compound, symmetry, case, method, remark, mean atomic volume [Å3/atom], measured
Cd5STe4, I-4m2, -, DFT (r2SCAN), -, 33.1, -
AuYSe2, "R-3m, rhombohedral", -, LAK, -, 31.4, -
Ag2Rh, "I4/mmm, tetragonal", -, r²SCAN+rVV10, -, 15.8, -
Ti4C2SSe, P-6m2, -, MACE-MPA-0 (machine-learned potential), -, 13.0, -
Pt2HfS6, "C2/m, monoclinic", -, r²SCAN+D3(BJ), -, 20.5, -
Mg4TeSe3, Pm-3m, +1% biaxial strain in the (111) plane, DFT (r2SCAN), -, 22.4, -
ScRbTe2, "R-3m, rhombohedral", -, DFT (r2SCAN), -, 34.3, -
IrLi4O4, "C2/m, monoclinic", -, hybrid DFT (HSE06), not the ground state, 12.6, -
RhNa2, "Fm-3m, cubic", at a pressure of 2 GPa, SCAN, -, 23.7, -
AlTlLi2Se4, "I-4, tetragonal", under biaxial strain of -1% in the (001) plane, DFT (PBEsol), -, 24.6, -
Ag2SbAlS4, I-4, -, BEEF-vdW, -, 25.2, -
In2CdCo6Sc3, "C2/m, monoclinic", -, hybrid DFT (HSE06), -, 14.5, -
IrSrGe2, "R-3m, rhombohedral", -, PET-OMAD-S (machine-learned potential), -, 20.7, -
rhombohedral FeBiO3, -, "ε_[0001] = -0.5%, uniaxial", DFT (r2SCAN), -, 12.4, unstrained FeBiO3 (R3c): volume 12.48 Å³/atom (diffraction)
ZrBi2SrO6, "R3, rhombohedral", at a pressure of 2 GPa, SevenNet-0 (machine-learned potential), -, 15.9, -
Ta2PbBa3O9, "P-3m1, trigonal", -, OFR2, -, 15.7, -
YCaB4, "P6/mmm, hexagonal", -, BEEF-vdW, -, 12.2, -
Mg5S3SeTe, "Imm2, orthorhombic", at a pressure of 0.5 GPa, DFT (r2SCAN), -, 25.1, -
Zn3RhPt2Zr3, "P-62m, hexagonal", -, r²SCAN+SOC, -, 17.1, -
CdP2, Pna21, -, DFT (PBEsol), -, 22.8, volume 23.07 Å³/atom (diffraction)
ideal β-cristobalite GeO2, Fd-3m, -, r²SCAN+rVV10, -, 20.6, GeO2 (P42/mnm): volume 9.22 Å³/atom (diffraction)
La2SrS2F4, "I4/mmm, tetragonal", under biaxial strain of +0.5% in the (001) plane, DFT (r2SCAN), -, 18.2, -
Al3InN2As2, "P3m1, trigonal", -, DFT (r2SCAN), -, 17.4, -
InAg2Y, "Fm-3m, cubic", -, DFT (PBEsol), -, 20.3, volume 20.66 Å³/atom (diffraction)
Ir3Mn3Mo3Si2Ge, "Imm2, orthorhombic", -, SOGGA, doubtful, 13.2, -
ordered Mg0.5Zn0.5O, "P4/mmm, tetragonal", -, DFT (r2SCAN), -, 9.5, -
inverse perovskite PbBa3O, "Pm-3m, cubic", -, MACE-MPA-0 (machine-learned potential), -, 33.9, volume 32.54 Å³/atom (diffraction)
FeOsP4, "P2/m, monoclinic", -, SevenNet-0 (machine-learned potential), -, 13.9, -
MoW3S5Se3, "P3m1, trigonal", "ε_[11-20] = +1.6%, uniaxial", rVV10, -, 19.8, -
In4N3Sb, "P3m1, trigonal", -, r²SCAN+D3(BJ), -, 19.6, -
RhTa, "P2_1/m, monoclinic", -, r²SCAN+SOC, -, 15.8, -
Sn4CuPd2, "R-3m, rhombohedral", at a pressure of 3 GPa, DFT (r2SCAN), -, 20.2, -